Simulation summary

## tetragonal Hf3TiO8 (space group P-4m2, tetragonal), at 16 GPa
PET-OMat-S (machine-learned potential) results
average volume per atom: 10.2 Å³ per atom

## tetragonal PbSnO2 (space group P4mm, tetragonal)
rev-vdW-DF2 results
incompressibility: 36 GPa

## lonsdaleite Ge
Tersoff (force field) results
Hill-averaged shear modulus G_H: 58.08 GPa
Young's modulus E in the Hill approximation: 138.8 GPa
C11: 156.6 GPa
C12: 39.39 GPa
C13: 31.25 GPa
C33: 164.9 GPa
experiment: Ge (Fd-3m): shear modulus 54.5 GPa (isotropic aggregate from single-crystal elastic constants), Young's modulus 138 GPa

## orthorhombic Li7Pb2 (space group Cmmm, orthorhombic)
AM05 results
average volume per atom: 18.7 Å³ per atom
experiment: Li7Pb2 (P-3m1): volume 18.66 Å³/atom (diffraction)

## trigonal WNbSe2Te2 (space group P3m1, trigonal)
r2SCAN+D3(BJ) results
E_f: -0.52 eV atom⁻¹

## Sb2SeTe2, isolated sheet, +1.5% uniaxial strain along a shortest lattice vector, other dimensions held
WC results
calculated E_g (direct): 0.816 eV

## trigonal W2Mo2S5Se3 (space group P3m1, trigonal)
PBE+D3(BJ) results
unit cell dimension a: 3.197 Å
unit-cell edge length c: 24.67 Å
calculated density: 7.275 g/cc
mean nearest-neighbour distance: 2.447 Å

## rhombohedral Ge9Sn (space group R3m, rhombohedral)
PBEsol results
E_f: 0.03 eV atom⁻¹

## hexagonal close-packed Y
r2SCAN results
remark: without LO-TO splitting
highest Γ-point phonon frequency: 159 cm-1

## Hf2GeSiO8 (space group I-4), +3% biaxial strain in the (110) plane
MS2 results
calculated electronic band gap: 4.40 eV

## 21R-SiC (space group R3m, rhombohedral), +2.25% shear strain between [0001] and [1-100]
GFN1-xTB (tight binding) results
direction-averaged hole mass m_h (harmonic mean): 0.941 m0
experiment: unstrained SiC (6H, P63mc): hole mass 1 m_e

## cubic ScAl (space group Fd-3m, cubic)
WC results
mean Fermi velocity ⟨v_F⟩: 2.894 10⁵ m/s

## wurtzite CdTe
PBE+D3(BJ) results
remark: without LO-TO splitting
highest Γ-point phonon frequency: 147 cm-1
experiment: CdTe (F-43m): highest zone-centre phonon 141 cm⁻¹ (Raman scattering)

## orthorhombic La3Si7 (space group Cmmm, orthorhombic)
PBE+D3(BJ) results
remark: doubtful: it includes the strain energy of another functional's geometry
E_f: -0.37 eV atom⁻¹

## hexagonal Ga2SeS (space group P-6m2, hexagonal), -3.6% biaxial strain in the (0001) plane
GW (G0W0@PBE) results
calculated E_g (direct): 3.238 eV

## InAl2As3 (space group Imm2)
PBE results
Hill-averaged shear modulus G_H: 34.48 GPa
Young's modulus E in the Hill approximation: 86.95 GPa

## orthorhombic MgSnTa2O8 (space group Amm2, orthorhombic)
PBE results
d_max from Ta to its first coordination shell: 2.145 Å

## trigonal MgCdHgSe3 (space group P3m1, trigonal)
LDA results
remark: doubtful: the gap is so narrow that the bands may be inverted
electron effective mass m*: 0.03 m0

## orthorhombic FeS2 (space group Pnnm, orthorhombic), on the lattice of FeSe2
PBE results
remark: doubtful
mean nearest-neighbour distance: 2.377 Å
⟨d⟩ from the S site to its 4 NNs: 2.423 Å

## O3-NaScO2, +3% biaxial strain in the (0001) plane
PBEsol results
strain perpendicular to the (0001) plane: -1.384 %

## MgHgZn3S5 (space group R3m)
SevenNet-l3i5+D3(BJ) (machine-learned potential) results
average volume per atom: 21.3 Å³ per atom

## orthorhombic AsTaO4 (space group Cmmm, orthorhombic), at 4.5 GPa
RPBE results
electron effective mass m*: 0.31 m0

## tetragonal PtCuGa2 (space group P4/mmm, tetragonal)
PBEsol results
average volume per atom: 14.2 Å³ per atom

## MoWS4, sheet, +4.5% uniaxial strain in its plane, at right angles to a shortest lattice vector
RPBE results
direction-averaged hole mass m_h (harmonic mean): 1.815 m0
E(ε) − E(0): 21.05 meV per atom
in-plane uniaxial stress (+ tensile, − compressive): 4.946 N/m